Simulation summary

1. Ag2Au (space group I4/mmm), +3% biaxial strain in the (001) plane, other dimensions held: GGA-PBEsol (remark: without LO-TO splitting) highest Γ-point phonon frequency 138 cm⁻¹
2. HfTi<sub>2</sub>O<sub>6</sub> (space group Cm): MACE-MPA-0 (machine-learned potential) (remark: without LO-TO splitting) highest Γ-point phonon frequency 743 cm⁻¹
3. ordered YAs<sub>0.75</sub>Sb<sub>0.25</sub> (space group Cmmm): HSE06 (remark: without LO-TO splitting) highest Γ-point phonon frequency 213 cm⁻¹
4. Si5CGe4 (space group R3m), -1% uniaxial strain along [0001]: r²SCAN (remark: without LO-TO splitting) highest Γ-point phonon frequency 755 cm⁻¹
5. AlB4P4Sb (space group I-4): r²SCAN (remark: without LO-TO splitting) highest Γ-point phonon frequency 725 cm⁻¹
6. NbMo3S2Se6 (space group P3m1): rVV10 (remark: without LO-TO splitting) highest Γ-point phonon frequency 401 cm⁻¹
7. In<sub>3</sub>AlP<sub>2</sub>Sb<sub>2</sub> (space group Pmm2): r²SCAN (remark: without LO-TO splitting) highest Γ-point phonon frequency 357 cm⁻¹
8. BaIr<sub>2</sub>Sb<sub>2</sub> (space group I4/mmm): PET-OMat-S (machine-learned potential) (remark: without LO-TO splitting) highest Γ-point phonon frequency 198 cm⁻¹
9. ZrSn<sub>2</sub>S<sub>5</sub>Se (space group P3m1), using the TiSn<sub>2</sub>S<sub>5</sub>Se cell parameters: rVV10 (remark: without LO-TO splitting) highest Γ-point phonon frequency 344 cm⁻¹
10. SrCu<sub>2</sub>S<sub>2</sub> (space group P-3m1): r²SCAN (remark: without LO-TO splitting) highest Γ-point phonon frequency 305 cm⁻¹
11. Ba<sub>2</sub>CaNbO<sub>6</sub> (space group C2/m), uniaxial [100] strain of -3%: r²SCAN (remark: without LO-TO splitting) highest Γ-point phonon frequency 760 cm⁻¹
12. CdPt<sub>5</sub>As (space group P4/mmm): HSE06 (remark: without LO-TO splitting) highest Γ-point phonon frequency 234 cm⁻¹
13. VFe<sub>4</sub>AlPb<sub>2</sub> (space group R-3m): r²SCAN (remark: without LO-TO splitting) highest Γ-point phonon frequency 279 cm⁻¹
14. ScSeF (space group C2/m), +2.25% biaxial strain in the (001) plane: MACE-MPA-0+D3(BJ) (machine-learned potential) (remark: without LO-TO splitting) highest Γ-point phonon frequency 337 cm⁻¹
15. In4P2AsSb (space group P3m1), -3% biaxial strain in the (0001) plane, other dimensions held: vdW-DF2 (remark: without LO-TO splitting) highest Γ-point phonon frequency 287 cm⁻¹
16. Mg<sub>3</sub>CdHg<sub>2</sub>S<sub>6</sub> (space group C2/m): HSE06 (remark: without LO-TO splitting) highest Γ-point phonon frequency 406 cm⁻¹
17. Sc<sub>3</sub>SeTe<sub>2</sub> (space group Immm): GGA-PBEsol (remark: without LO-TO splitting) highest Γ-point phonon frequency 277 cm⁻¹
18. baddeleyite-type hafnium oxide, at 4 gigapascals: r²SCAN (remark: without LO-TO splitting) highest Γ-point phonon frequency 779 cm⁻¹ [observed: HfO2 (monoclinic, P21/c) at ambient pressure: highest zone-centre phonon = 774 cm⁻¹ (highest Raman-active mode, Raman spectroscopy)]
19. Rh<sub>2</sub>ZnGe (space group P4/mmm): HSE12s (remark: without LO-TO splitting) highest Γ-point phonon frequency 241 cm⁻¹
20. CsBrF<sub>2</sub> (space group P6<sub>3</sub>/mmc): BEEF-vdW (remark: without LO-TO splitting) highest Γ-point phonon frequency 461 cm⁻¹
21. C15 TaV<sub>2</sub> (space group Fd-3m), uniaxially strained by -3% along [110], zero transverse strain: HISS (remark: without LO-TO splitting) highest Γ-point phonon frequency 331 cm⁻¹
22. ZnIn2 (space group I4/mcm): HSE06 (remark: without LO-TO splitting) highest Γ-point phonon frequency 160 cm⁻¹
23. VMoSi<sub>3</sub>Ge (space group Cm): HSE06 (remark: without LO-TO splitting) highest Γ-point phonon frequency 413 cm⁻¹
24. CsKS2 (space group Imm2): r²SCAN (remark: without LO-TO splitting) highest Γ-point phonon frequency 481 cm⁻¹
25. ordered Sn<sub>1.5</sub>Si<sub>1.5</sub>Pb (space group Amm2): MACE-MPA-0 (machine-learned potential) (remark: without LO-TO splitting) highest Γ-point phonon frequency 308 cm⁻¹
26. Cd<sub>2</sub>MnI<sub>5</sub>Cl (space group Cm): r²SCAN+rVV10 (remark: without LO-TO splitting) highest Γ-point phonon frequency 199 cm⁻¹
27. Cu<sub>2</sub>Si (space group Cmcm): PET-MAD-S 1.6 (machine-learned potential) (remark: without LO-TO splitting) highest Γ-point phonon frequency 295 cm⁻¹
28. silicon diselenide (SiSe<sub>2</sub>) (space group P-3m1): rVV10 (remark: without LO-TO splitting) highest Γ-point phonon frequency 436 cm⁻¹ [observed: SiSe2 (bulk chain structure of edge-sharing tetrahedra, Ibam): highest zone-centre phonon = 515 cm⁻¹ (Raman)]
29. HfZr<sub>3</sub>Se<sub>6</sub>Te<sub>2</sub> (space group P3m1), (0001) plane strained biaxially by -0.75%: r²SCAN+D3(BJ) (remark: without LO-TO splitting) highest Γ-point phonon frequency 264 cm⁻¹
30. khatyrkite (Al<sub>2</sub>Cu): PET-OMAD-S (machine-learned potential) (remark: without LO-TO splitting) highest Γ-point phonon frequency 318 cm⁻¹
31. Li<sub>2</sub>SiSSe<sub>2</sub> (space group Imm2), using the Li<sub>2</sub>GeSSe<sub>2</sub> cell parameters: LC-ωPBE (remark: without LO-TO splitting) highest Γ-point phonon frequency 519 cm⁻¹
32. SrCaAu<sub>2</sub>Zn (space group Imm2), uniaxial [001] strain of +2%: GGA-PBEsol (remark: without LO-TO splitting) highest Γ-point phonon frequency 166 cm⁻¹